Simulation summary

Calculations on 27R-silicon carbide (space group R3m, no. 160) (-1% strain applied along the [0001] axis) with DFT (PBEsol) yield a computed smallest direct gap of 3.079 eV. Experimentally, unstrained SiC (cubic, F-43m) has a smallest direct gap of 6.0 eV (300 K).
Calculations on NaBSiS4 (space group I-4) with DFT (PBEsol) yield a hole mass (harmonic mean over directions) of 0.700 m_e, a shear modulus (Hill average) of 20.11 GPa, a Young's modulus (Hill average) of 52.28 GPa, an elastic constant C11 of 83.18 GPa and an elastic constant C12 of 23.40 GPa.
Calculations on Ti4PdInC2 (space group P-6m2, no. 187) (in the unit cell of Ti4CuInC2) with HSE03 yield a computed band gap of 0.00 eV.
Calculations on antimony nitride (space group C2/m, no. 12) with rev-vdW-DF2 (remark: doubtful) yield a lattice constant c of 9.318 Å.
With r2SCAN meta-GGA, we obtain for Cs3Au2I (space group Immm, no. 71) (in the unit cell of Cs3Au2Br) a lowest optical phonon at the zone centre (negative if imaginary) of 22.52 cm⁻¹.
Calculations on AlBAs2 (space group P-4m2) (+0.8% uniaxial strain along [001]) with r2SCAN meta-GGA yield an energy relative to the unstrained cell of 0.596 meV/atom and a uniaxial stress, positive in tension of 1.325 GPa.
With r2SCAN meta-GGA, we obtain for Cd7STe6 (space group R-3m, no. 166) a formation energy of -0.42 eV per atom.
Calculations on 2H-tantalum(IV) sulfide (biaxial ε∥ = -1.5%, (0001) plane) with r2SCAN+D3(BJ) yield a volume of 18.7 Å³ per atom. In experiments on unstrained TaS2 (P63/mmc), the volume is 19.18 Å³/atom (diffraction).